At the HSE level, Sr3Nb2TiO9 (P-3m1) shows a calculated energy gap of 0.0 eV. At the HSEsol level, tetragonal Au$_2$InBi (P4/mmm, tetragonal) shows a calculated energy gap of 0.0 eV. According to PBEsol+DMFT, post-perovskite Fe$_2$O$_3$ (under biaxial strain of -2.4% in the (001) plane) has a calculated energy gap of 3.0 eV. Experiment gives unstrained Fe2O3 (γ) a band gap of 2.25 eV. At the MS-PBEl level, CaMoMnP2 (I-4m2) shows a calculated energy gap of 0.0 eV. According to HSE, monoclinic La$_2$AlLuO$_6$ (Pm, monoclinic) has a calculated energy gap of 4.8 eV. At the WC level, triclinic Ge$_4$RuP$_4$ (P1, triclinic) (uniaxial strain ε = -0.75% along [100]) shows a calculated energy gap of 1.0 eV. At the rev-vdW-DF2 level, GeBiSbTe4 (Cm) (-1.2% biaxial strain in the (100) plane) shows a calculated energy gap of 0.2 eV. Experiment gives unstrained GeBiSbTe4 (trigonal, R-3m) a band gap of 0.2 eV. At the TASK level, Mg2Ge (Pnma) shows a calculated energy gap of 0.0 eV. In experiments on Mg2Ge (Fm-3m), the band gap is 0.57 eV (optical indirect gap). At the GGA-PBEsol level, LiAgHgSiSe4 (Pc) shows a calculated energy gap of 0.8 eV. According to HSE, rhombohedral Lu$_8$O$_8$H$_7$F (R3m, rhombohedral) (P = 20 GPa) has a calculated energy gap of 4.4 eV. At the HISS level, tetragonal Hf$_2$Cu$_2$GeSiAs$_2$ (P$\bar{4}$m2, tetragonal) shows a calculated energy gap of 0.0 eV. According to HSE, tetragonal Cu$_2$HgSnS$_4$ (I$\bar{4}$2m, tetragonal) (P = 2 GPa) has a calculated energy gap of 0.8 eV. In the lab, Cu2HgSnS4 (I-42m) at ambient pressure shows a band gap of 0.9 eV (powder, diffuse reflectance).